## strontium copper oxide SrCu$_{2}$O$_{2}$ [I4$_{1}$/amd], Te$_{Cu}$ center, site fraction 1/12
HSE results
remark: doubtful: a missing or small moment may come from starting with too little spin, or none
calculated widest gap near the Fermi level: 1.825 eV
calculated gap between filled and empty levels: 0.000 eV
net spin moment of the cell: 0.000 μB
largest spin moment on one atom: 0.000 μB
expt.: SrCu2O2 (I41/amd): optical gap 3.34 eV (at an unstated temperature, by spectroscopic ellipsometry, on a polycrystal)

## B8 barium oxide
HISS results
calculated widest gap near the Fermi level: 4.445 eV
calculated gap between filled and empty levels: 4.445 eV
expt.: BaO (rocksalt, Fm-3m): band gap 4.0 eV

## AgBiSF2 [Cmcm], Te substituting for S, 1 in 6
HSE results
calculated widest gap near the Fermi level: 3.112 eV
calculated gap between filled and empty levels: 3.112 eV

## tin zinc selenide SnZnSe$_{2}$ [Pmmn], O$_{i}$[0] center, 32-atom simulation cell
r²SCAN results
remark: doubtful: the moment doesn't fit the electron count, so bands are partly filled on this k-mesh
calculated widest gap near the Fermi level: 0.356 eV
calculated gap between filled and empty levels: 0.000 eV

## WMoS3Se, sheet
mTASK results
calculated widest gap near the Fermi level: 1.964 eV
calculated gap between filled and empty levels: 1.964 eV

## cesium beryllium bromide CsBeBr$_{3}$ [Cmc2$_{1}$]
GAM results
calculated widest gap near the Fermi level: 4.350 eV
calculated gap between filled and empty levels: 4.350 eV

## Cd$_{3}$HgS$_{3}$Se [Amm2], Te$_{Se}$ center, site fraction 1/4
HSE results
calculated widest gap near the Fermi level: 1.145 eV
calculated gap between filled and empty levels: 1.145 eV

## Cd$_{2}$GeSiP$_{4}$ [I-4]
HSE results
calculated widest gap near the Fermi level: 2.082 eV
calculated gap between filled and empty levels: 2.082 eV

## Sr$_{3}$SiO [Imma], Ge$_{Si}$ center, site fraction 1/8
RS-DDH results
calculated widest gap near the Fermi level: 0.550 eV
calculated gap between filled and empty levels: 0.550 eV
expt.: undoped Sr3SiO (Pnma): band gap 0.84 eV (powder, diffuse reflectance)

## SnGeSi2Se8 [C2], neutral Sn vacancy, 48-atom cell
HSEsol results
calculated widest gap near the Fermi level: 1.272 eV
calculated gap between filled and empty levels: 1.272 eV
net spin moment of the cell: 2 μB
largest spin moment on one atom: 0.433 μB

## beta-NaFeO2-type magnesium silicon nitride, As$_{Si}$ center, site fraction 1/8
GGA-PBEsol results
calculated widest gap near the Fermi level: 2.382 eV
calculated gap between filled and empty levels: 0.154 eV
expt.: undoped MgSiN2 (wurtzite-type superstructure, orthorhombic, Pna21): band gap 5.6 eV (powder, X-ray absorption and emission spectroscopy)

## TaPO$_{5}$ [P4/nmm]
evGW0@PBEsol results
calculated widest gap near the Fermi level: 6.309 eV
calculated gap between filled and empty levels: 6.309 eV

## CuSO$_{3}$ [C2/m], V$_{O}$[0] center (3-fold site), 30-atom simulation cell
HSE06+D3(BJ) results
calculated widest gap near the Fermi level: 1.726 eV
calculated gap between filled and empty levels: 1.154 eV
net spin moment of the cell: 0.000 μB
largest spin moment on one atom: 0.727 μB

## cadmium zinc selenide CdZn$_{2}$Se$_{3}$ [I-4m2], Cd$_{i}$[0] center, 30-atom simulation cell
DD-RSH-CAM results
remark: doubtful
calculated widest gap near the Fermi level: 1.278 eV

## LiNbO3-type SnZnO3 [R3c, no. 161], B replacing Zn, 1 of 8 replaced
TASK results
calculated widest gap near the Fermi level: 2.479 eV
calculated gap between filled and empty levels: 0.000 eV
expt.: undoped SnZnO3 (R3c): band gap 3.4 eV

## Zr2N2O [I4/mmm]
HISS results
calculated widest gap near the Fermi level: 3.329 eV
calculated gap between filled and empty levels: 3.329 eV

## silver sulfide AgS$_{2}$ [Cc], Sb$_{S}$ center (site 3 of 4), site fraction 1/32
WC results
calculated widest gap near the Fermi level: 0.733 eV
calculated gap between filled and empty levels: 0.000 eV

## GeSb2Te4 [R3m], Cu substituting for Ge, 1 in 4
HSE results
calculated widest gap near the Fermi level: 0.535 eV
calculated gap between filled and empty levels: 0.000 eV

## rhombohedral potassium niobate [R3m], Ag$_{Nb}$ center, site fraction 1/7
DD-PBE0 results
calculated widest gap near the Fermi level: 1.935 eV
calculated gap between filled and empty levels: 1.809 eV

## thallium rhenium chloride Tl$_{2}$ReCl$_{6}$ [Fm-3m], Zn$_{Tl}$ center, site fraction 1/8
r2SCAN+rVV10 results
remark: not the ground state; doubtful: the cell's symmetry or starting geometry may have kept it from a lower structure
calculated widest gap near the Fermi level: 1.020 eV
calculated gap between filled and empty levels: 1.020 eV

## Mg3BN3 [P63/mmc]
LMBJ results
calculated widest gap near the Fermi level: 2.467 eV
calculated gap between filled and empty levels: 2.467 eV

## CuBC$_{4}$N$_{4}$ (copper(I) tetracyanoborate) [P-43m], Cu-site vanadium, site fraction 1/4
HSE results
remark: doubtful: the run may have ended in a false, metastable or unconverged electronic or spin state
calculated widest gap near the Fermi level: 1.600 eV

## TiSnS$_{3}$Se, V$_{Se}$[0] center (next to 2 Sn and 1 Ti) in a sheet, 36-atom simulation cell
r2SCAN+rVV10 results
remark: doubtful
calculated widest gap near the Fermi level: 0.539 eV

## MgZn$_{5}$S$_{5}$Se [Cm], S$_{i}$[0] center, 36-atom simulation cell
HSE results
calculated widest gap near the Fermi level: 2.612 eV
calculated gap between filled and empty levels: 2.612 eV